Q: What does G0W0 with the Bethe-Salpeter equation (from r2SCAN) give for alpha-lithium metaaluminate [R-3m] (remark: estimated for the indirect exciton, with the direct one at 9.48 eV)?
A: The calculated optical gap E_opt from G_0W_0 plus the Bethe-Salpeter equation is 9.37 eV.

Task: estimate the DFT-r2SCAN result for ZnHfO3 [R-3c].
Answer: mean atomic volume 12 Å³/atom

Task: estimate the DFT-r2SCAN result for Sc4Mg3Fe [P4/mmm].
Answer: modulus of elasticity in shear 25 GPa and Young's modulus E 65 GPa

Q: What does a search for surface states (r2SCAN) give for CuGe12Si16P3 [P1] (remark: may differ on a face or cut of like energy)?
A: The calculated extension of empty surface states into the gap from the conduction band edge is 0.21 eV, the calculated intrusion of filled surface bands into the bulk gap is 0.00 eV and the calculated total extent of surface states into the band gap is 0.21 eV.

Q: What does r2SCAN+rVV10 give for Sb4As2Se3(001) [C2/m] (remark: perhaps lowered by a distortion)?
A: The specific surface energy is 0.3 J/m^2.

Task: estimate the r2SCAN+rVV10 result for V2P3O10 [P2_1/m].
Answer: elongation of the Wulff shape 1.07, Wulff shape flatness 1.06, Wulff area fraction of the main facet family 23 %, ⟨γ⟩_Wulff 1.13 J/m^2, formation energy E_f of 5 nm NPs -2.378 eV atom⁻¹ and Wulff shape sphericity Ψ 0.943

Q: What does DFT-r2SCAN give for Cu2ZrTe3 [C2/m]?
A: The theoretical density is 6.54 g/cm3, the signed distance to the hull of all other phases (positive above) is -39 meV/atom and the cohesive energy of the solid is 3.99 eV atom⁻¹.

Q: What does DFT-r2SCAN give for eta-carbide-type Zr4Pt2O?
A: The elongation of the Wulff shape is 1, the Wulff shape flatness is 1, the ⟨γ⟩_Wulff is 1.912 J/m^2, the formation energy E_f of 5 nm NPs is -1.282 eV atom⁻¹ and the Wulff shape sphericity Ψ is 0.99.

Task: estimate the DFT-r2SCAN result for orthorhombic perovskite calcium titanium oxide(100).
Answer: specific surface energy 1.1 J/m^2

Q: What does DFT-r2SCAN give for clausthalite (lead(II) selenide)?
A: The calculated band gap E_g is 0.7 eV.
When it is measured, the band gap is 0.27 eV (powder, diffuse reflectance).

Q: What does DFT-HSE06 give for Tl2ZnSnSe4 [I-42m]?
A: The calculated band gap E_g is 1.1 eV.

Q: What does DFT-r2SCAN give for the (111) surface of In7SbSi8O28 [C2]?
A: The specific surface energy is 1.0 J/m^2.